Calculated properties

With HSE06, we obtain for alpha-PbO2-type SnO2 (Pbcn) (+2.4% biaxial strain in the (001) plane) a theoretical band gap of 2.81 eV. When SnO2 (Pbcn) is measured, the band gap is 3.74 eV (film, optical transmission).
With LAK, we obtain for tetragonal HfSe (I41md) (fixed HfS cell) a theoretical band gap of 0.00 eV.
Calculations on tetragonal VHfCN (I41md) with HSE06 yield a theoretical band gap of 0.00 eV.
With HSE06, we obtain for Cd3Zn3S2Te4 (Cm) (+1.5% biaxial strain in the (001) plane) a theoretical band gap of 1.06 eV.
With r²SCAN, we obtain for tetragonal SrHgF4 (P4/mmm) a theoretical band gap of 2.89 eV.
With r²SCAN, we obtain for B5P3BiSb (R3m) a theoretical band gap of 0.00 eV.
With HISS+SOC, we obtain for BaNiSn3 (I4mm) a theoretical band gap of 0.00 eV.
With HLE17, we obtain for tetragonal InAl2N3 (I-4m2) (uniaxial strain ∥ [110]: +3%) a theoretical band gap of 2.08 eV.
Calculations on BaAgSO (Pmmm) with HSEsol yield a theoretical band gap of 0.00 eV.
Calculations on tetragonal CsCoO2 (P4/nmm) with rev-vdW-DF2+U (remark: not the ground state; doubtful: it relaxed to a cell whose proportions differ from the given one's by over 8%) yield a theoretical band gap of 0.84 eV.
Calculations on Bi2OSe2 (C2/m) (on the lattice of Bi2OS2) with HSE06+D3(BJ) yield a theoretical band gap of 1.15 eV.
Calculations on rhombohedral ordered Sn2.5Si0.5C (R3m) with r²SCAN yield a theoretical band gap of 0.00 eV.
With r2SCAN+SOC, we obtain for tetragonal Sc2RuCu2 (I4/mmm) a theoretical band gap of 0.00 eV.
With SOGGA, we obtain for LaScS2 (R-3m) (on the lattice of LaYS2) a theoretical band gap of 0.00 eV.
With optB88-vdW, we obtain for tetragonal YAu2Si2 (I4/mmm) a theoretical band gap of 0.00 eV.
Calculations on MgTi (P-6m2) with WC yield a theoretical band gap of 0.00 eV.